Simulation summary

| Formula | Symmetry | System | lab value | Functional | Remark | Result |
|---|---|---|---|---|---|---|
| silver ferrite | I-42d, No. 122 | - | AgFeO2 (3-layer polytype, R-3m): optical gap 1.82 eV (powder, diffuse reflectance) | HISS | - | computed band gap E_g 2.94 eV |
| FrAgCu2Se2 | C2/m | - | - | r2SCAN+D3(BJ)-ATM | - | average volume per atom 31.3 A^3/atom |
| Ga2S2Te | Cc, No. 9 | [100] axis strained uniaxially by +3% | - | HSE06 | - | distance from S to its farthest first-shell neighbor 2.380 angstrom; average transverse strain -0.478 % |
| HfTa3C4 | Pmmm, No. 47 | - | - | LDA | - | average volume per atom 11.1 A^3/atom |
| CsLaTeSe | R3m | - | - | PBEsol | - | G_VRH 15.40 GPa; E_Hill 39.43 GPa; elastic tensor component C11 49.80 GPa; elastic tensor component C12 20.39 GPa; elastic tensor component C13 18.82 GPa |
| MgBeSe2 | I-42d | - | - | PET-MAD-S 1.6+D3(BJ) (machine-learned potential) | - | average volume per atom 21.0 A^3/atom |
| Ga3PAs2 | P63mc, No. 186 | - | - | r²SCAN | - | average volume per atom 21.9 A^3/atom |
| Cd3Hg3S2Se4 | P-3m1 | - | - | PET-OMat-S (machine-learned potential) | without LO-TO splitting | ω_max(Γ) 228 cm^-1 |
| ZnBeSe2 | P-4m2, No. 115 | - | - | r²SCAN | - | highest zone-center phonon frequency of the computed cell 512.7 cm^-1; enthalpy of mixing ΔH_mix from the F-43m end members ZnSe and BeSe 26.89 meV/atom |
| V3ZrC4 | Pm-3m, No. 221 | using the ZrTa3C4 cell parameters | - | HSE06 | - | computed band gap E_g 0.00 eV |
| AlGaB2N4 | Amm2, No. 38 | (001) in-plane biaxial strain of -2.25% | - | PBEsol | - | energy difference ΔE with respect to the unstrained lattice 13.55 meV/atom; avg. in-plane stress (+ = tension) -11.76 GPa |
| NaAgHgGeSSe3 | P1 | -2% biaxial strain in the (010) plane | - | PBEsol | - | energy difference ΔE with respect to the unstrained lattice 1.445 meV/atom; avg. in-plane stress (+ = tension) -0.426 GPa |